{"formula": "AlB2-type NbB2", "sg": "P6/mmm", "case": "+2% uniaxial strain along [11-20]", "xc": "DFT-r2SCAN", "mean atomic volume [Å³ per atom]": 9}
{"formula": "WC-type HfS", "sg": "P-6m2", "xc": "DFT (LDA)", "remark": "without LO-TO splitting", "maximum zone-center phonon frequency (no LO-TO splitting) [cm-1]": 330}
{"formula": "CaC₂-I", "sg": "I4/mmm", "xc": "DFT-PBEsol", "remark": "without LO-TO splitting", "maximum zone-center phonon frequency (no LO-TO splitting) [cm-1]": 1876, "observed": "highest zone-centre phonon = 1860 cm⁻¹ (powder)"}
{"formula": "rocksaline MgMoN₂", "case": "under biaxial strain of -1% in the (0001) plane", "xc": "HSE06@PBE", "computed VBM–CBM gap [eV]": 1.6}
{"formula": "NbC", "sg": "P-6m2", "xc": "DFT-PBEsol", "elastic stiffness constant C13 [GPa]": 145.3, "elastic stiffness constant C33 [GPa]": 719.8, "elastic stiffness constant C44 [GPa]": 46.28, "Voigt-Reuss-Hill Poisson ratio ν_VRH": 0.336, "polycrystalline longitudinal sound velocity [km s⁻¹]": 7.467, "transverse sound velocity vt of the polycrystalline aggregate [km s⁻¹]": 3.709, "observed": "NbC (fcc, Fm-3m): Poisson's ratio = 0.21"}
{"formula": "boron subarsenide (B₆As)", "xc": "DFT-PBEsol", "mass per unit volume [g/cm3]": 3.610, "avg. NN distance rNN [Å]": 1.782, "a-axis lattice constant [Å]": 6.131, "c-axis lattice parameter [Å]": 11.85, "⟨d⟩ from the As site to its 3 NNs [Å]": 1.996, "observed": "density = 3.59 g/cm³ (boron carbide type, rhombohedral, 300 K, pycnometric), a = 6.142, c = 11.892 Å (hexagonal)"}
{"formula": "ScAlN2", "sg": "R-3m", "xc": "LAK", "computed VBM–CBM gap [eV]": 1.4}
{"formula": "TiCu", "sg": "Pnma", "xc": "DFT-PBEsol", "Debye temperature derived from elastic moduli [K]": 368.4, "observed": "Cu0.5Ti0.5 (alloy, amorphous): Debye temperature = 326 K (calorimetric, melt-spun ribbon, from low-temperature T^3 term, pulse calorimetry)"}
{"formula": "B₂PN", "sg": "Cm", "xc": "GFN1-xTB (tight binding)", "hole effective mass mh* harmonically averaged over directions [m₀]": 0.714, "polycrystalline shear modulus in the Voigt-Reuss-Hill approximation [GPa]": 179.4, "E_VRH [GPa]": 427.6, "highest zone-center phonon frequency of the computed cell [cm-1]": 942.6, "mixing enthalpy with respect to P63mc BN and P63mc BP [meV atom⁻¹]": 473.1, "Voigt-Reuss-Hill Poisson ratio ν_VRH": 0.192}
{"formula": "rock-salt PbSe", "sg": "Fm-3m", "xc": "PET-OMAD-S (machine-learned potential)", "mean atomic volume [Å³ per atom]": 28, "observed": "volume = 28.45 Å³/atom (120 K, diffraction)"}
{"formula": "rock-salt ZrC", "sg": "Fm-3m", "case": "at 6 GPa", "xc": "DFT-PBE", "DOS within ~0.2 eV of EF [states/eV per atom]": 0.151, "mean Fermi velocity ⟨vF⟩ [10⁵ m/s]": 5.641, "polycrystalline shear modulus in the Voigt-Reuss-Hill approximation [GPa]": 173.8, "E_VRH [GPa]": 422.3, "elastic stiffness constant C11 [GPa]": 515.0, "elastic stiffness constant C12 [GPa]": 113.0, "observed": "ZrC (Fm-3m) at ambient pressure: shear modulus = 168 GPa (average shear modulus); ZrC (cubic, Fm-3m) at ambient pressure: Young's modulus = 406.7 GPa (ceramic, ASTM E1876 dynamic Young's modulus measurement); ZrC (rock salt, Fm-3m) at ambient pressure: C11 = 472 GPa (single crystal), C12 = 98.7 GPa (single crystal)"}
{"formula": "RuVN2", "sg": "P-6m2", "case": "on the lattice of TaVN2", "xc": "DFT-PBEsol", "basal-plane ρλ [10⁻¹⁶ Ω m²]": 8.133, "(ρλ)_c [10⁻¹⁶ Ω m²]": 6.753}
{"formula": "Cu₃TaSe₄", "sg": "P-43m", "xc": "DFT-PBEsol", "softest optical mode frequency at q = 0 (negative if unstable) [cm-1]": 71.01, "relative permittivity εr (electronic contribution, averaged over directions)": 7.425, "lattice thermal conductivity (κxx + κyy + κzz)/3 at 300 K [W/m-K]": 6.006, "mean phonon thermal conductivity κph at 300 K, excluding phonon-isotope scattering [W/m-K]": 6.069, "n∞ (orientational average)": 2.725, "signed birefringence (nε − nω)": 0.000}
{"formula": "LaYCu₂O₄", "sg": "P2/m", "xc": "DFT-r2SCAN", "effective mass of electrons [m₀]": 0.67}
{"formula": "CaMg₂Sb₂", "sg": "P-3m1", "case": "under biaxial strain of -1.5% in the (0001) plane", "xc": "DFT-PBEsol", "out-of-plane strain ε⊥ for the (0001) orientation [%]": 1.001}
{"formula": "NiRuAl", "sg": "P3m1", "xc": "MACE-MPA-0 (machine-learned potential)", "bulk elastic modulus [GPa]": 201}